rhombohedral AgNaSn2F6 (R3) / PBEsol / E_form -2.09 eV/atom
cubic CrFeCoSi (F-43m) / SevenNet-0 (machine-learned potential) / softest optical mode frequency at q = 0 (negative if unstable) 137.1 cm^-1
In3BNSb3 (R3m) / r2SCAN / E_form 0.30 eV/atom
orthorhombic HfTa3C4 (Cmmm) / HSE06 / mean density of states in a window of roughly ±0.2 eV centred on E_F 0.236 states/eV per atom / Hill-averaged shear modulus G_H 239.2 GPa / Young's modulus (Voigt–Reuss–Hill average) 576.6 GPa / Poisson's ratio (Voigt–Reuss–Hill average) 0.205 / longitudinal wave speed c_L in a polycrystal 6.760 km/s / transverse wave speed c_T in a polycrystalline solid 4.117 km/s
monoclinic Ba4PI2Br3 (Cm) / LDA (remark: doubtful: it includes the strain energy of another functional's geometry) / E_form -2.03 eV/atom
Ga5P4Sb (Imm2) / PET-MAD-S 1.6 (machine-learned potential) / E_form -0.43 eV/atom
beta-ErH2, (110) biaxial strain, ε = -1% / SevenNet-0 (machine-learned potential) / cell volume per atom 11.1 Å³/atom; vs observed: unstrained ErH2 (Fm-3m): volume 11.20 Å³/atom (diffraction)
cubic Rh2As (Fm-3m) / r2SCAN / a 5.691 Å / ρ_calc 10.12 g/cm^3 / mean nearest-neighbour distance 2.464 Å; vs observed: a = 5.675 Å (α, anti-CaF2 type (C1))
rhombohedral BiAlO3 (R-3) / HSE06 / calculated energy gap 4.11 eV
tetragonal ScPtRh2 (P4/mmm), at 10 GPa / PBEsol+SOC / mean density of states in a window of roughly ±0.2 eV centred on E_F 0.824 states/eV per atom
monoclinic SiC (C2/m), -2.4% [100] uniaxial strain / HSE06 (remark: without LO-TO splitting) / ω_max(Γ) 1026 cm^-1; vs observed: unstrained SiC (3-layer polytype, F-43m): highest zone-centre phonon 795 cm⁻¹ (Raman)
orthorhombic Cu3Al5 (Fmm2) / HSE06 / mean density of states in a window of roughly ±0.2 eV centred on E_F 0.246 states/eV per atom
cubic Cs2LiAlCl6 (Fm-3m) / HSE06 / calculated direct band gap 5.340 eV
rhombohedral ScAsO3 (R3m) / RS-DDH / calculated energy gap 6.51 eV
trigonal Sr2CoZnO2Se2 (P3m1) / CHGNet 0.3.0+D3(BJ) (machine-learned potential) (remark: not the ground state) / cell volume per atom 20.1 Å³/atom
SnSe2 (Pbcn) / PBEsol / cell volume per atom 25.9 Å³/atom; vs observed: SnSe2 (P-3m1): volume 25.73 Å³/atom (diffraction)
monoclinic KNaTl2Br4 (P2/m) / r2SCAN / hole effective mass (harmonic mean over directions) 0.893 m₀
cubic Ni3Ga (Pm-3m) / HSEsol / calculated energy gap 0.00 eV; vs observed: band gap 0 eV (Cu3Au type, a metal, no gap)
tetragonal K2NiBr5 (I4mm) / HSE06 / maximum local spin moment 1.165 μ_B
hexagonal AuCu5 (P-62m) / r2SCAN (remark: without LO-TO splitting) / ω_max(Γ) 228 cm^-1
B2 PdAl (Pm-3m), (001) biaxial strain, ε = +1.2% / PBEsol (remark: doubtful: the k-mesh, or the interpolation on it, may be too coarse; without LO-TO splitting) / ω_max(Γ) 236 cm^-1
SrMgAu2Si2 (P-3m1) / SevenNet-0 (machine-learned potential) (remark: without LO-TO splitting) / ω_max(Γ) 266 cm^-1
orthorhombic CdHg2ZnTeS3 (Amm2) / HSE06 / cell volume per atom 26.5 Å³/atom
orthorhombic PrNiC2 (Amm2) / r2SCAN / E_form -0.51 eV/atom